Simulation summary

At the r2SCAN+D3(BJ) level, LuHBr (R-3m) (on the lattice of LuHCl) (remark: without LO-TO splitting) shows a highest Γ-point phonon frequency of 1220 cm⁻¹.
According to PBEsol, Cu2Ge2STe3 (R3m) (remark: without LO-TO splitting) has a highest Γ-point phonon frequency of 205 cm⁻¹.
At the r²SCAN level, LiInRuH6 (P312) (remark: without LO-TO splitting) shows a highest Γ-point phonon frequency of 1931 cm⁻¹.
According to PBEsol, InAlY2O6 (P2_1/c) (remark: without LO-TO splitting) has a highest Γ-point phonon frequency of 647 cm⁻¹.
At the r²SCAN level, CoNi3Nb2 (R-3m) (remark: without LO-TO splitting) shows a highest Γ-point phonon frequency of 389 cm⁻¹.
According to r²SCAN, zinc-blende AlP (F-43m) (+3.6% uniaxial strain along [111]) (remark: without LO-TO splitting) has a highest Γ-point phonon frequency of 433 cm⁻¹. When unstrained AlP (zincblende, F-43m) is measured, the zone-centre TO phonon is 439.4 cm⁻¹ (single crystal).
At the PBEsol level, Mo7Nb (I4/mmm) (remark: without LO-TO splitting) shows a highest Γ-point phonon frequency of 255 cm⁻¹.
According to rev-vdW-DF2, infinite-layer CuCaO2 (-2% uniaxial strain along [100]) (remark: without LO-TO splitting) has a highest Γ-point phonon frequency of 649 cm⁻¹. When CuCaO2 (infinite-layer, P4/mmm) is measured, the highest zone-centre phonon is 573 cm⁻¹ (film, 300 K, infrared reflectivity).